At the GGA-PBEsol level, GeSiO4 (space group Cmmm) shows a lowest q = 0 optical phonon frequency ν_opt (minus sign if imaginary) of 181.6 cm^-1.
According to GFN1-xTB (tight binding), ordered Sn₀.₂₅Si₀.₂₅Ge₀.₅ (space group P3m1, No. 156) (ε_biax = +1% in the (0001) plane) has a lowest q = 0 optical phonon frequency ν_opt (minus sign if imaginary) of 42.05 cm^-1.
According to GGA-PBE, MgCdZn2O4 (space group Amm2) (-1.2% biaxial strain in the (001) plane) has a lowest q = 0 optical phonon frequency ν_opt (minus sign if imaginary) of 50.25 cm^-1.
According to GFN1-xTB (tight binding), Sn3Ge7 (space group R3m) has a lowest q = 0 optical phonon frequency ν_opt (minus sign if imaginary) of 17.97 cm^-1.
At the SevenNet-l3i5+D3(BJ) (machine-learned potential) level, Pb2TiSnO6 (space group P4/mmm) shows a lowest q = 0 optical phonon frequency ν_opt (minus sign if imaginary) of -173.1 cm^-1.
At the PET-MAD-S 1.6 (machine-learned potential) level, Pd₂Cd (space group P6₃/mmc, No. 194) shows a lowest q = 0 optical phonon frequency ν_opt (minus sign if imaginary) of -60.49 cm^-1.
According to r2SCAN+D3(BJ)-ATM, Al₅GaP₆ (space group P31m, No. 157) (ε_biax = +0.8% in the (0001) plane) has a lowest q = 0 optical phonon frequency ν_opt (minus sign if imaginary) of 103.3 cm^-1.
At the GGA-PBEsol level, GeO2 (space group I41/amd) shows a lowest q = 0 optical phonon frequency ν_opt (minus sign if imaginary) of 191.8 cm^-1 and an orientationally averaged electronic relative permittivity εr,∞ of 4.037. When GeO2 (P42/mnm) is measured, the electronic permittivity is 4.1 (in the basal plane).